DFT results

compound, symmetry, case, method, remark, top optical phonon [cm-1], experiment
KAuH2O2, "Pm, #6", -, SevenNet-0 (machine-learned potential), without LO-TO splitting, 3669, -
rock-salt CsF, Fm-3m, +3% biaxial strain in the (001) plane, PBEsol+D3, without LO-TO splitting, 150, "CsF (Fm-3m): highest zone-centre phonon 127 cm⁻¹ (film, far-infrared transmission)"
Cu3TeS3Cl, R3m, -, PBE, without LO-TO splitting, 334, "highest zone-centre phonon 359 cm⁻¹ (powder, Raman)"
Al2PAs, "Pm, #6", fixed Ga2PAs cell, PET-OMat-S (machine-learned potential), without LO-TO splitting, 418, -
NbNiSi, "F-43m, #216", under an applied pressure of 6 GPa, PET-OMAD-S (machine-learned potential), without LO-TO splitting, 320, -
CuVAsO6, "Cc, #9", -, SevenNet-l3i5 (machine-learned potential), without LO-TO splitting, 892, -
HfMo3N4, Cmmm, -, SevenNet-0 (machine-learned potential), doubtful: it relaxed to a cell whose proportions differ from the given one's by over 8%; without LO-TO splitting, 503, -
InGa2AlSb4, R3m, -, PBEsol, without LO-TO splitting, 315, -
SiGe7, "P3m1, #156", "under uniaxial strain of -4.5% in the [0001] direction, other dimensions fixed", LDA, without LO-TO splitting, 422, -
WMo3S8, P-6m2, -, GFN1-xTB (tight binding), doubtful: it relaxed to a cell whose proportions differ from the given one's by over 8%; without LO-TO splitting, 443, -
KLiNb2O6, "R3, #146", -, SevenNet-0+D3(BJ) (machine-learned potential), without LO-TO splitting, 884, -
NbS2, -, "2D form, biaxially strained in plane by +6%", MACE-MPA-0 (machine-learned potential), without LO-TO splitting, 341, -
InB5N3P3, "Amm2, #38", -, PBE+D3(BJ), without LO-TO splitting, 1619, -
GeTeO4, Cmmm, -, PBEsol, without LO-TO splitting, 684, -
BaHgSe2, "R-3m, #166", -, PBE, without LO-TO splitting, 243, -
NaLiBi2O6, "R3, #146", -, SevenNet-l3i5 (machine-learned potential), without LO-TO splitting, 592, -
Sr2ZrSnO6, "P4/mbm, #127", -, PBE, without LO-TO splitting, 766, -
rock-salt VC, -, under an applied pressure of 10 GPa, optB88-vdW, without LO-TO splitting, 565, -
cubic LaAlO3, Pm-3m, -2% biaxial strain in the (001) plane, revPBE+D3(BJ), without LO-TO splitting, 751, -
VN, Fm-3m, -, r2SCAN, without LO-TO splitting, 384, -
WMoSe4, "P-6m2, #187", -, optB88-vdW, without LO-TO splitting, 335, -
PbSrTi2O6, "P4mm, #99", -, PBEsol, without LO-TO splitting, 762, -
Y2NiSiO6, "P4/mmm, #123", -, PET-OMat-S (machine-learned potential), without LO-TO splitting, 892, -
Cd2STe, "P-4m2, #115", -, PET-OMat-S (machine-learned potential), without LO-TO splitting, 221, -
ReTe2, "Pa-3, #205", -, rev-vdW-DF2, without LO-TO splitting, 177, -
ZrN, "Fm-3m, #225", fixed TiN cell, PBEsol, without LO-TO splitting, 743, -
β-SiC, -, "+1.5% (001) biaxial strain, out-of-plane dimension fixed", EDIP (force field), without LO-TO splitting, 1095, "unstrained SiC (3C (zinc blende), F-43m): highest zone-centre phonon 797.5 cm⁻¹ (292 K, FTIR reflectance)"
Sc4InAlN6, "Cm, #8", -, PET-OMAD-S (machine-learned potential), without LO-TO splitting, 672, -
3R-MoSe2, "R3m, #160", -, rVV10, without LO-TO splitting, 327, "MoSe2 (bilayer, P63/mmc): highest zone-centre phonon 354 cm⁻¹ (few layers, 2 layers, 4 K, near-resonant Raman)"
InGaPSb, "P3m1, #156", +1.2% equibiaxial strain in (0001), PET-OMat-S (machine-learned potential), without LO-TO splitting, 305, -
In3GaSe4, "Cm, #8", uniaxially strained by +3.6% along [010], PBE+D3(BJ), without LO-TO splitting, 247, -
In2SeS, "P-3m1, #164", -, LDA, without LO-TO splitting, 283, -